Calculated properties

* orthorhombic LaInO3 in Pnma: revTPSS calculated band gap 2.93 eV
* MnV2O4 in No. 227: rev-vdW-DF2 calculated band gap 0.00 eV
* carlinite (dithallium sulfide), r2SCAN+rVV10 optimized structure: HSE06 calculated band gap 1.38 eV; vs measured: band gap = 1.12 eV (anti-CdI2-type superstructure, optical absorption)
* Y2Mo4O15 in P21/c, on the r2SCAN structure: HSE06 with spin-orbit coupling calculated band gap 4.80 eV; vs measured: optical gap = 3.5 eV (roughly, from a Tauc plot for an indirect gap, at an unstated temperature, by diffuse reflectance, on a powder)
* Zn2Mo3O8 in No. 186: HSE06+D3 calculated band gap 3.00 eV; vs measured: band gap = 1.9 eV
* Cs2ZnSn3Se8 in No. 19: r2SCANh calculated band gap 2.27 eV; vs measured: band gap = 2.12 eV (orthorhombic)
* RbPb2Br5 in No. 140: r2SCAN+D4 calculated band gap 3.40 eV; vs measured: optical gap = 3.47 eV (polarized optical absorption edge)
* cubic BAs in F-43m, on the r2SCAN structure: G0W0@PBE calculated band gap 1.94 eV; vs measured: band gap = 1.82 eV (zincblende)
* calcium tantalum oxynitride (CaTaO2N) in No. 26, at the r2SCAN geometry: HSE06 with spin-orbit coupling calculated band gap 2.64 eV; vs measured: CaTaO2N (orthorhombic perovskite, Pnma): band gap = 2.4 eV (powder, diffuse reflectance)
* La3CuGeSe7 in P63: MS2 calculated band gap 1.62 eV; vs measured: band gap = 2.0 eV (hexagonal, approximate value)
* zircon-type dysprosium orthovanadate: r2SCANh (remark: 4f levels left out) calculated band gap 4.26 eV; vs measured: optical gap = 3.72 eV (roughly, at an unstated temperature, by diffuse reflectance, on a polycrystal)
* orthorhombic barium dibromide: BEEF-vdW calculated band gap 4.57 eV
* copper aluminium ditelluride (CuAlTe2) in No. 122, r2SCAN+rVV10 optimized structure: DD-r2SCANH with spin-orbit coupling calculated band gap 2.20 eV; vs measured: band gap = 2.06 eV (chalcopyrite, 300 K)
* CsGdCdSe3 in Cmcm: GGA-PBE calculated band gap 1.37 eV; vs measured: band gap = 2.54 eV (single crystal, (001) face)
* potassium hexaboride (KB6) in No. 221: HSEsol calculated band gap 0.00 eV
* KBOC (K3B6O10Cl) in No. 160: r2SCAN0 calculated band gap 8.07 eV
* iron(II) metasilicate (FeSiO3) in No. 61: RPBE calculated band gap 0.75 eV
* yellow-phase caesium lead iodide: vdW-DF-cx calculated band gap 2.44 eV
* Pb3Bi(PO4)3 in No. 9, at the r2SCAN geometry: r2SCANh calculated band gap 5.02 eV
* La4FeSb2S10 in No. 57: r2SCANh calculated band gap 1.61 eV; vs measured: La4FeSb2S10 (phase not stated): optical gap = 1.0 eV
* PbAlO(BO3) in Pnma: GGA-PBEsol calculated band gap 2.87 eV
* Hg3AsS4Br in No. 186: revPBE+D3 calculated band gap 1.41 eV; vs measured: optical gap = 2.43 eV (taken as an indirect gap, at room temperature, from a Tauc plot of absorption, on a single crystal)
* hexagonal trisodium antimonide in No. 194: r2SCANh calculated band gap 1.34 eV; vs measured: band gap = 1.1 eV (hexagonal, Na3As type, n-type)
* orthorhombic perovskite scandium orthoaluminate: HSEsol calculated band gap 6.61 eV
* strontium digermanide (SrGe2) in No. 164: HSE06 calculated band gap 0.00 eV
* CaTa4O11 in P6322, on the r2SCAN structure: evGW0 calculated band gap 5.72 eV; vs measured: band gap = 4.5 eV (optical transmission)
* rhombohedral silver tantalate in No. 161: revTPSS calculated band gap 1.88 eV
* LaSbS2Br2 in No. 14: vdW-DF2 calculated band gap 1.97 eV
* defect chalcopyrite HgGa2Se4 in I-4: optB86b-vdW calculated band gap 0.84 eV; vs measured: band gap = 1.8 eV (powder, 295 K, diffuse reflectance)
* rocksalt rubidium hydride in No. 225: HSE06 calculated band gap 3.90 eV; vs measured: band gap = 4.91 eV (powder, optical transmission)
* CdI2-type germanium(II) iodide, r2SCAN+rVV10 optimized structure: HSE06 calculated band gap 2.57 eV; vs measured: band gap = 2.59 eV (optical measurement)
* barium copper sulfide fluoride (BaCuSF) in No. 129: GGA-PBE calculated band gap 1.61 eV; vs measured: band gap = 3.2 eV (298 K, bulk sample, undoped)